BLYP+D3(BJ) predicts that ferroelectric sodium nitrite (+1.6% uniaxial strain along [001]) has an energy relative to the unstrained cell of 0.754 meV/atom and a uniaxial stress, positive in tension of 1.173 GPa.
TPSS gives Pb2GeSi [R3m] (on the lattice of Sn2GeSi) a calculated band gap of 0.00 eV.
GGA-PBEsol predicts that Cu1 Ir2 [Fm-3m] has a density of 16.71 g/cm³, a mean distance to the nearest neighbour of 2.436 Å, a lattice constant a of 5.625 Å and a mean distance from the Ir site to its 6 nearest neighbours of 2.561 Å.
PBE+D3(BJ) gives BiSbTe2 [P3m1] a volume of 32.4 Å³/atom.
revPBE gives As1 Fe1 Sb1 [Pmn2_1] a calculated band gap of 0.00 eV.
GGA-PBEsol predicts that Mg2GeSiN4 [Pc] (at 2.5 GPa) has a lattice constant a of 5.059 Å, a lattice constant b of 5.360 Å, a lattice constant c of 8.240 Å, a density of 3.858 g/cm³, a mean distance to the nearest neighbour of 1.836 Å and a shortest distance from Mg to its first shell of neighbours of 2.048 Å.
PBE+U gives F6 K1 Mn1 Tl2 [P-1] a largest spin moment on one atom of 3.830 μB.
GGA-PBE predicts that Co1 Ni1 O2 [R-3m] (-2.4% biaxial strain in the (11-20) plane) has a net magnetic moment of 0.25 μB/atom.
PET-MAD-S 1.6 (machine-learned potential) gives CuAu-I ordered InGaAs2 [P-4m2] (+3% uniaxial strain along [110], other dimensions held) a lowest optical phonon at the zone centre (negative if imaginary) of 69.09 cm⁻¹.
WC predicts that Mo3 Pt2 Ru1 Si3 [P3m1] has a density of states within about 0.2 eV of the Fermi level of 0.380 states/eV per atom.
LAK predicts that Ti4CrN5 [I4/m] (remark: doubtful: it includes the strain energy of another functional's geometry) has a formation energy of -1.58 eV/atom.
GGA-PBEsol predicts that silver thioarsenite [R3c] (-3% uniaxial strain along [0001]) has a lattice constant a of 10.74 Å, a lattice constant c of 8.518 Å, a density of 5.794 g/cm³, a mean distance to the nearest neighbour of 2.353 Å, a shortest distance from As to its first shell of neighbours of 2.302 Å and a longest distance from As to its first shell of neighbours of 2.302 Å. As measured, unstrained Ag3AsS3 (R3c) has a = 10.767, c = 8.713 Å (35 K, diffraction). As measured, unstrained Ag3AsS3 (proustite, R3c) has a density of 5.57 g/cm³.
r2SCAN meta-GGA predicts that La2TaNbO8 [C2] has a density of 6.791 g/cm³, a mean distance to the nearest neighbour of 1.981 Å, a lattice constant a of 7.292 Å, a lattice constant b of 11.49 Å, a lattice constant c of 5.179 Å and a β of the conventional cell of 130.0 °.
PBE+D3(BJ) gives ordered MoS1.5Te0.5 [Imm2] (+2.25% biaxial strain in the (010) plane, other dimensions held) a calculated band gap of 0.22 eV.
GGA-PBEsol predicts that Ag9 Au1 In2 [P4/mmm] (+2.4% biaxial strain in the (100) plane, other dimensions held) has a mean in-plane stress, positive in tension of 5.036 GPa.
LAK predicts that orthorhombic lanthanum dititanate [Cmc2_1] (+4.5% shear strain between [001] and [100]) has a calculated band gap of 3.51 eV. Experimentally, unstrained La2Ti2O7 (monoclinic perovskite, P21) has a band gap of 3.8 eV.